First-principles data

Sc2In3AlN6 (P3m1, trigonal), +3.6% biaxial strain in the (0001) plane, other dimensions held by DD-r2SCANH -> theoretical smallest valence-to-conduction band gap at the same k-point 2.223 eV
CsLuZnF6 (P312, trigonal) by optB88-vdW -> theoretical smallest valence-to-conduction band gap at the same k-point 5.495 eV
chlorine (Cmce, orthorhombic), at 1.5 GPa by DFT-LDA -> theoretical smallest valence-to-conduction band gap at the same k-point 2.436 eV
yttrium phosphate (P6222, hexagonal) by DD-RSH-CAM -> theoretical smallest valence-to-conduction band gap at the same k-point 9.259 eV; vs measured: YPO4 (I41/amd): optical gap 8.55 eV (powder, 7 K, exciton peak in VUV luminescence excitation spectrum)